According to DFT (r2SCAN), the (010) surface of Pb3SSe2 (space group P21/m, monoclinic) (d_slab = 8.5 Å) has an electron affinity (EA) of 3.27 eV.
At the DFT (r2SCAN) level, the (110) surface of Pt3AuZn2 (space group P4/mmm, tetragonal) (d_slab = 10.1 Å) shows a calculated E_gap of 0.00 eV.
At the r²SCAN+D3(BJ) level, a two-dimensional crystal of RuS (space group P4/nmm, tetragonal) (layer count 2) shows a cleavage energy E_cl of 0.54 J m-2.
At the DFT (r2SCAN) level, a thallium-on-indium substitution in delafossite AgInO2 (substituted fraction x = 1/7) shows a substitution energy of 2.80 eV.
According to DFT-LDA, the (010) surface of HgZnS2 (space group Pna21, orthorhombic) (d_slab = 4.0 Å) (remark: doubtful: it includes the strain energy of another functional's geometry) has a surface energy of 0.45 J m-2.
Experiment gives Ni (Fm-3m) a mean surface energy of 2.28 J/m². At the DFT (r2SCAN) level, the (10-11) surface of hcp Ni (space group P63/mmc, hexagonal) (d_slab = 3.7 Å) (remark: doubtful: it includes the strain energy of another functional's geometry) shows a surface energy of 2.21 J m-2.
According to PET-OMat-S (machine-learned potential), Pb4S3Se (space group P21/m, monoclinic) has a Hill-averaged shear modulus G_H of 25.13 GPa, a polycrystalline Young's modulus (Hill) of 64.36 GPa, a ν (Hill average) of 0.280, a speed of sound (longitudinal, polycrystalline) of 3.315 km s⁻¹, a polycrystalline shear wave velocity of 1.831 km s⁻¹ and an elastic-constant Debye temperature T_D of 200.5 K.
According to HSEsol, the (101) surface of RhAl8 (space group I4/mmm, tetragonal) (d_slab = 10.7 Å) has a DOS near E_F (about ±0.2 eV) of 0.336 states/eV per atom.
According to SOGGA, the (11-20) surface of NaYTl2Cl6 (space group R-3) (11.3 Å film) has an electron affinity (EA) of 3.07 eV.
As measured, Cu2ZnGeS4 (I-4) has an optical gap of 1.85 eV (kesterite, powder, 298 K, direct-transition Tauc plot, synthesized with 5% sulfur excess, diffuse reflectance). According to HISS, kesterite Cu2ZnGeS4 (space group I-4) has a calculated widest band gap in the vicinity of the Fermi level of 2.453 eV and a calculated E_LUMO − E_HOMO of 2.453 eV.
According to DFT (PBEsol), Cs3RbOBr2 (space group Immm) has a volume per atom of 39.9 A^3/atom.
At the DFT (PBEsol) level, a bismuth-on-tin substitution (site 3 of 7) in Sn7Ge3Si4 (space group Cm, monoclinic) (substituted fraction x = 1/21) shows a DOS near E_F (about ±0.4 eV) of 0.249 states/eV per atom.
At the DFT (r2SCAN) level, a neutral cadmium vacancy defect in cubic perovskite CsCdCl3 (supercell size: 40 atoms, reference: pure elements) shows an E_form of 5.58 eV.
At the WC level, the (101) surface of Au2Sn (space group I4/mmm, tetragonal) (d_slab = 13.6 Å) (remark: doubtful: it includes the strain energy of another functional's geometry) shows a surface energy of 0.73 J m-2.
According to DFT (r2SCAN), the (110) surface of La4YSe5 (space group I4/mmm, tetragonal) (d_slab = 6.0 Å) has a mean nearest-neighbor separation of 2.980 Å, a film thickness (nucleus to nucleus) of 3.518 Å and a shortest interatomic distance of 2.847 Å.
At the PET-OMat-S (machine-learned potential) level, Hf3Zr3GaSb2 (space group P-62m, hexagonal) shows a bulk modulus B of 114 GPa.
At the DD-RSH-CAM level, ilmenite-type ZnSiO3 (space group R-3, rhombohedral) shows a calculated widest band gap in the vicinity of the Fermi level of 7.874 eV and a calculated E_LUMO − E_HOMO of 7.874 eV.
At the r²SCAN+D3(BJ) level, a vanadium-on-zirconium substitution (site 1 of 2) in Hf3Zr2Se6Te4 (space group P3m1, trigonal) (substituted fraction x = 1/6) shows a substitution energy of 2.29 eV.
At the DFT (r2SCAN) level, La5NiTe2 (space group Pbam) shows a DOS near E_F (about ±0.4 eV) of 1.104 states/eV per atom.
At the hybrid DFT (HSE06) level, HfTiC2 (space group Pmmn, orthorhombic) shows a calculated E_gap of 0.00 eV.
According to PBEsol+DMFT, a nickel-on-magnesium substitution in MgCN2 (space group R-3m, rhombohedral) (substituted fraction x = 1/16) has a largest local d moment surviving at long times in the paramagnet of 1.811 Bohr magnetons and a max. instantaneous d moment of 1.866 Bohr magnetons.
At the DFT (PBEsol) level, Mg8Au3Bi2 (space group Cmmm, orthorhombic) shows a lowest zone-centre optic mode frequency (negative when imaginary) of 32.77 cm⁻¹.
According to DFT (r2SCAN), the (101) surface of Co5CuGa4 (space group P4/mmm, tetragonal) (d_slab = 11.1 Å) (remark: doubtful) has a mean nearest-neighbor separation of 2.433 Å, a film thickness (nucleus to nucleus) of 10.53 Å and a shortest interatomic distance of 2.382 Å.
According to mBEEF, Bi substituting for Sn in Cu2Sn (space group P4/nmm) (1 in 8) (remark: doubtful: it includes the strain energy of another functional's geometry) has a substitution energy of 0.42 eV.
When undoped NbS3 (P-1) is measured, the band gap is 1.0 eV (photoconduction edge). At the HSEsol level, a vanadium-on-niobium substitution (site 1 of 2) in triclinic NbS3 (substituted fraction x = 1/8) shows a calculated widest band gap in the vicinity of the Fermi level of 1.058 eV and a calculated E_LUMO − E_HOMO of 1.058 eV.
According to hybrid DFT (HSE06), the (110) surface of WTi3Mo2C6 (space group C2/m, monoclinic) (d_slab = 8.6 Å) has a vacuum work function of 3.90 eV.
At the PET-OMat-S+D3(BJ) (machine-learned potential) level, AgInSTe (space group Cc, monoclinic) shows a ΔE_f of -0.33 eV/atom.
At the DFT (r2SCAN) level, the (100) surface of ThZn4 (space group I4/mmm) (6.3 Å film) shows a vacuum work function of 3.99 eV.
According to hybrid DFT (HSE06), the (110) surface of Mg4Ag5Zn (space group P4/mmm, tetragonal) (d_slab = 6.9 Å) has a DOS near E_F (about ±0.2 eV) of 0.301 states/eV per atom.
At the r²SCANh level, Cl substituting for Se (site 1 of 2) in Li2BaSiSSe3 (space group Cm) (1 in 12) shows a calculated widest band gap in the vicinity of the Fermi level of 1.678 eV, a calculated E_LUMO − E_HOMO of 1.678 eV, a net spin magnetisation per cell of 1 Bohr magnetons and a maximum local spin moment of 0.275 Bohr magnetons.
According to DFT (r2SCAN), a neutral nickel vacancy defect in LaScNiP2 (space group P63mc, hexagonal) (supercell size: 30 atoms, reference: pure elements) has an E_form of 1.03 eV.
According to HSE12s, the (11-20) surface of ZnMoF6 (space group R-3, rhombohedral) (d_slab = 10.4 Å) has an ionization energy of 7.86 eV.